Calculated properties

At the r2SCAN meta-GGA level, monoclinic germanium phosphide shows a volume per atom of 23 Å^3/atom. When GeP (C2/m) is measured, the volume is 20.75 Å³/atom (90 K, diffraction).
At the r2SCAN meta-GGA level, YPtAl [Pnma] shows a volume per atom of 20 Å^3/atom.
According to HSE06 hybrid DFT, SrHfO3 [R-3] has a volume per atom of 15 Å^3/atom.
At the r2SCAN+rVV10 level, Ca₃YTe₄ [R3̄m] shows a volume per atom of 31 Å^3/atom.
At the r2SCAN meta-GGA level, Mg₈CrPd₄₀Sb₇ [I4/mmm] shows a volume per atom of 17 Å^3/atom.
According to HSE06 hybrid DFT, In2Sn2O7 [Fd-3m] has a volume per atom of 12 Å^3/atom.
According to r2SCAN+rVV10, SrCaSmBiO₆ [P1̄] has a volume per atom of 15 Å^3/atom.
According to r2SCAN meta-GGA, HfTiAl6 [P4/mmm] has a volume per atom of 16 Å^3/atom.
At the HSE06 hybrid DFT level, β-cobalt orthosilicate shows a volume per atom of 10 Å^3/atom. When it is measured, the volume is 9.87 Å³/atom (diffraction).
At the r2SCAN meta-GGA level, LiSc₄Pd₃Pt₂₄ [P4/mmm] (spin-paired calculation) shows a volume per atom of 15 Å^3/atom.
At the r2SCAN meta-GGA level, Ag₂HgSiSe₂S₂ [C2] shows a volume per atom of 24 Å^3/atom.
According to r2SCAN meta-GGA, Cu2HgSnTe2Se2 [C2] has a volume per atom of 27 Å^3/atom.
At the r2SCAN+rVV10 level, BaAg₆Sn₂ [R3̄m] shows a volume per atom of 23 Å^3/atom.
According to r2SCANh, Zn₂Ta₂O₇ [C2/m] has a volume per atom of 13 Å^3/atom.
At the r2SCAN meta-GGA level, Tl₃LaO₆ [Ia3̄] shows a volume per atom of 16 Å^3/atom.
According to r2SCAN+rVV10, ScTe₂ [Immm] has a volume per atom of 27 Å^3/atom.